tellurium(I) iodide (TeI), ultrathin sheet, +0.75% biaxial strain in its plane
functional: GGA-PBEsol
electron effective mass m*: 0.20 m₀

simple cubic elemental bismuth (Pm-3m)
functional: TPSS
C44: 4.09 GPa

Cu3SbS4 (I-43m), on the lattice of Na3SbS4
functional: HSE06 hybrid DFT
computed Eg: 1.19 eV
measured: unstrained Cu3SbS4 (famatinite, I-42m): band gap 0.74 eV (298 K)

zinc-blende CdS (F-43m), -1.5% biaxial strain in the (110) plane, other dimensions held
functional: GGA-PBEsol
remark: without LO-TO splitting
highest-frequency Γ mode without LO–TO splitting: 249 cm⁻¹
measured: CdS (F-43m): highest zone-centre phonon 246 cm⁻¹ (film, 4.1 nm, 100 K, in situ resonant Raman)

Cd2GeSiO6 (R3)
functional: GGA-PBEsol
computed Eg: 2.00 eV

magnesium gold tin selenide (MgAu2SnSe4) (C2/m)
functional: GGA-PBEsol
density of states within about 0.2 eV of the Fermi energy: 0.358 states/eV per atom

CsKBr2 (P-3m1), +1.5% biaxial strain in the (0001) plane
functional: GGA-PBEsol
lowest optical phonon frequency at Γ (imaginary shown as negative): 50.34 cm⁻¹
average high-frequency dielectric constant: 2.637

Nb5CN4 (R-3m), at 20 GPa
functional: r2SCAN meta-GGA
atomic volume: 10.3 Å³/atom

AgO2 (Cmcm)
functional: PBE+D3(BJ)
atomic volume: 12.0 Å³/atom

Ag9CuIn2Sn4 intermetallic (Cm)
functional: MACE-MPA-0 (machine-learned potential)
VRH shear modulus G: 10.82 GPa
E_VRH: 30.60 GPa
Poisson's ratio (Voigt–Reuss–Hill average): 0.414
vL (polycrystal): 2.876 km s⁻¹
S-wave velocity of the polycrystalline material: 1.101 km s⁻¹
Debye temperature from elastic wave velocities: 136.4 K

gallium monoselenide (GaSe), ultrathin sheet, +3% uniaxial strain in its plane, at right angles to a shortest lattice vector
functional: GGA-PBE
computed Eg: 1.53 eV

Ga4PAs3 (Cm)
functional: SevenNet-l3i5 (machine-learned potential)
heat of formation: -0.35 eV per atom

PtCo3SiS2 (R-3m), at 10 GPa
functional: RPBE
density of states within about 0.2 eV of the Fermi energy: 0.851 states/eV per atom
spin polarisation in the vicinity of the Fermi level: 13.84 %
largest local spin magnetic moment μ_spin: 0.506 Bohr magnetons

CsCl-type AlIr
functional: SCAN
average band velocity magnitude at EF: 3.951 10⁵ m/s
direction-averaged ωp: 4.217 eV
(ρλ)_avg over directions: 26.00 10⁻¹⁶ Ω m²

CdBe3S2Te2 (R3m)
functional: MACE-MPA-0 (machine-learned potential)
VRH shear modulus G: 25.65 GPa
E_VRH: 66.66 GPa
C11: 86.82 GPa
C12: 41.27 GPa
C13: 29.79 GPa
C33: 125.6 GPa

FeSi-type ruthenium monosilicide (P213)
functional: GGA-PBE
heat of formation: -0.61 eV per atom
measured: RuSi (phase not stated): formation enthalpy -15.9 kcal/mol (298 K)